Calculations on tetragonal Ta$_2$WCu (P4/mmm) with DFT (PBEsol) yield a ρ of 16.16 g cm⁻³, a nearest-neighbor distance averaged over all atoms of 2.727 Å, an a-axis length of 3.237 Å, a lattice constant c of 5.975 Å and an average of the 8 shortest interatomic distances from the Cu site of 2.720 Å. Calculations on hexagonal AlWC$_2$ (P-6m2) with DFT (PBEsol) yield a ρ of 8.518 g cm⁻³, a nearest-neighbor distance averaged over all atoms of 2.022 Å, an a-axis length of 3.502 Å, a lattice constant c of 4.310 Å and an average of the 4 shortest interatomic distances from the W site of 2.055 Å. Experimentally, unstrained CoSi2 (fluorite, Fm-3m) has a density of 4.94 g/cm³ (pycnometry). Calculations on fluorite-type CoSi2 (Fm-3m) (-2% uniaxial strain along [001]) with DFT (PBEsol) yield a ρ of 5.126 g cm⁻³, a nearest-neighbor distance averaged over all atoms of 2.297 Å, a minimum distance from Si to its nearest neighbors of 2.297 Å, a distance from silicon to the furthest atom in its first coordination sphere of 2.297 Å and a mean transverse normal strain of 0.761 %. Experimentally, CuGaS2 (chalcopyrite, I-42d) has a density of 4.35 g/cm³. Calculations on rhombohedral CuGaS$_2$ (R-3m) with DFT (r2SCAN) yield a ρ of 4.259 g cm⁻³, a nearest-neighbor distance averaged over all atoms of 2.207 Å, an a-axis length of 3.599 Å, a lattice constant c of 20.59 Å and an average of the 4 shortest interatomic distances from the S site of 2.372 Å. With DFT (PBEsol), we obtain for TaAu3 (Fm-3m) a ρ of 18.92 g cm⁻³, a nearest-neighbor distance averaged over all atoms of 2.802 Å, an a-axis length of 6.471 Å, a mean bond length at the Ta site for 8-fold coordination of 2.802 Å and a mean bond length at the Au site for 8-fold coordination of 2.802 Å. Experiment gives SnCu (P63/mmc) a = 4.19, c = 5.08 Å (NiAs type). Calculations on NiAs-type SnCu with DFT (PBEsol) yield a ρ of 8.162 g cm⁻³, a nearest-neighbor distance averaged over all atoms of 2.743 Å, an a-axis length of 3.289 Å, a lattice constant c of 7.918 Å and an average of the 12 shortest interatomic distances from the Sn site of 3.016 Å. Calculations on cubic WRu$_2$Ag (Fm-3m) with DFT (PBEsol) yield a ρ of 13.98 g cm⁻³, a nearest-neighbor distance averaged over all atoms of 2.670 Å, an a-axis length of 6.167 Å and an average of the 8 shortest interatomic distances from the Ag site of 2.670 Å. Measurements on V (Im-3m) find a density of 6.09 g/cm³ (bcc, 293 K) and a = 3.028 Å (cI2). With DFT (PBEsol), we obtain for cubic V (Im-3m) a ρ of 6.535 g cm⁻³, a nearest-neighbor distance averaged over all atoms of 2.562 Å, an a-axis length of 2.958 Å and an average of the 8 shortest interatomic distances from the V site of 2.562 Å. When LuCu2Si2 (I4/mmm) is measured, a = 3.907, c = 9.995 Å (ThCr2Si2 type, powder, 300 K, X-ray diffraction). Calculations on tetragonal LuCu$_2$Si$_2$ (I4/mmm) with DFT (PBEsol) yield a ρ of 8.055 g cm⁻³, a nearest-neighbor distance averaged over all atoms of 2.451 Å, an a-axis length of 3.861 Å, a lattice constant c of 9.908 Å and an average of the 16 shortest interatomic distances from the Lu site of 3.052 Å. Measurements on unstrained Na2Te (Fm-3m) find a density of 2.9 g/cm³. With DFT (PBEsol), we obtain for Na2Te (Fm-3m) (-1.6% uniaxial strain along [110]) a ρ of 3.060 g cm⁻³, a nearest-neighbor distance averaged over all atoms of 3.115 Å, a minimum distance from Te to its nearest neighbors of 3.115 Å, a distance from tellurium to the furthest atom in its first coordination sphere of 3.140 Å and a mean transverse normal strain of 0.420 %. With DFT (PBEsol), we obtain for tetragonal HfNbN (P4/nmm) a ρ of 11.46 g cm⁻³, a nearest-neighbor distance averaged over all atoms of 2.169 Å, an a-axis length of 3.261 Å, a lattice constant c of 7.781 Å and an average of the 5 shortest interatomic distances from the Hf site of 2.281 Å. Experiment gives RuO2 (P42/mnm) a density of 7.2 g/cm³ (293 K) and a = 4.51, c = 3.11 Å (tetragonal). Calculations on tetragonal RuO$_2$ (P4$_2$/mnm) with DFT (PBEsol) yield a ρ of 7.160 g cm⁻³, a nearest-neighbor distance averaged over all atoms of 1.934 Å, an a-axis length of 4.466 Å, a lattice constant c of 3.094 Å and an average of the 6 shortest interatomic distances from the Ru site of 1.960 Å. With DFT (PBEsol), we obtain for luzonite-type InGa$_3$P$_4$ (P-43m) a ρ of 4.357 g cm⁻³, a nearest-neighbor distance averaged over all atoms of 2.387 Å, an a-axis length of 5.547 Å, a mean bond length at the In site for 4-fold coordination of 2.500 Å and a mean bond length at the Ga site for 4-fold coordination of 2.371 Å. Calculations on monoclinic SrCaMg$_4$Sb$_4$ (C2/m) with DFT (PBEsol) yield a ρ of 4.104 g cm⁻³, a nearest-neighbor distance averaged over all atoms of 2.931 Å, an a-axis length of 17.24 Å, a unit cell dimension b of 4.680 Å, a lattice constant c of 8.084 Å and a cell angle beta (conventional cell) of 118.0 deg. Calculations on NiZn3 (P4/mmm) with DFT (PBEsol) yield a ρ of 8.327 g cm⁻³, a nearest-neighbor distance averaged over all atoms of 2.512 Å, an a-axis length of 2.803 Å, a lattice constant c of 6.468 Å and an average of the 12 shortest interatomic distances from the Zn site of 2.663 Å. Experimentally, CdS (F-43m) has a density of 4.82 g/cm³ (cubic) and a = 5.832 Å (cubic, 300 K). Calculations on cubic CdS (F-43m) with DFT (PBEsol) yield a ρ of 4.831 g cm⁻³, a nearest-neighbor distance averaged over all atoms of 2.527 Å, an a-axis length of 5.835 Å and an average of the 4 shortest interatomic distances from the Cd site of 2.527 Å. Experimentally, Ba2N (R-3m) has a = 4.029, c = 22.425 Å (293 K). With DFT (r2SCAN), we obtain for Ba2N (R-3m) a ρ of 4.490 g cm⁻³, a nearest-neighbor distance averaged over all atoms of 2.753 Å, an a-axis length of 4.012 Å, a lattice constant c of 22.97 Å and an average of the 3 shortest interatomic distances from the Ba site of 2.753 Å. As measured, unstrained Na2O (Fm-3m) has a density of 2.395 g/cm³. Calculations on cubic Na$_2$O (Fm-3m) (-3% [001] uniaxial strain) with DFT (PBEsol) yield a ρ of 2.472 g cm⁻³, a nearest-neighbor distance averaged over all atoms of 2.383 Å, a minimum distance from Na to its nearest neighbors of 2.383 Å, a distance from sodium to the furthest atom in its first coordination sphere of 2.383 Å and a mean transverse normal strain of 0.497 %. Experimentally, LaRu2P2 (I4/mmm) has a = 4.025, c = 10.662 Å (ThCr2Si2-type tetragonal, powder X-ray diffraction). With DFT (PBEsol), we obtain for tetragonal LaRu$_2$P$_2$ (I4/mmm) a ρ of 7.849 g cm⁻³, a nearest-neighbor distance averaged over all atoms of 2.495 Å, an a-axis length of 4.016 Å, a lattice constant c of 10.57 Å and an average of the 4 shortest interatomic distances from the Ru site of 2.317 Å. Measurements on unstrained LiAl (δ, cubic, Fd-3m) find a density of 1.725 g/cm³. With DFT (PBEsol), we obtain for beta-LiAl (Fd-3m) (+2% [110] uniaxial strain) a ρ of 1.768 g cm⁻³, a nearest-neighbor distance averaged over all atoms of 2.731 Å, a minimum distance from Al to its nearest neighbors of 2.733 Å, a distance from aluminum to the furthest atom in its first coordination sphere of 2.759 Å and a mean transverse normal strain of -0.486 %. With DFT (PBEsol), we obtain for tetragonal In$_2$SbN (P-4m2) a ρ of 6.424 g cm⁻³, a nearest-neighbor distance averaged over all atoms of 2.371 Å, a mean bond length at the Sb site for 4-fold coordination of 2.879 Å and a mean bond length at the N site for 4-fold coordination of 2.202 Å. With DFT (PBEsol), we obtain for hexagonal CdPt (P-6m2) a ρ of 15.22 g cm⁻³, a nearest-neighbor distance averaged over all atoms of 2.837 Å, an a-axis length of 2.911 Å, a lattice constant c of 4.572 Å and an average of the 12 shortest interatomic distances from the Cd site of 2.874 Å. With DFT (r2SCAN), we obtain for hexagonal NbZrRuC (P-6m2) a ρ of 8.444 g cm⁻³, a nearest-neighbor distance averaged over all atoms of 2.364 Å, an a-axis length of 3.145 Å, a lattice constant c of 13.65 Å and an average of the 3 shortest interatomic distances from the Zr site of 2.302 Å. Calculations on rhombohedral CaHgO$_2$ (R-3m) with DFT (PBEsol) yield a ρ of 6.598 g cm⁻³, a nearest-neighbor distance averaged over all atoms of 2.071 Å, an a-axis length of 3.568 Å, a lattice constant c of 18.67 Å and an average of the 6 shortest interatomic distances from the Ca site of 2.352 Å.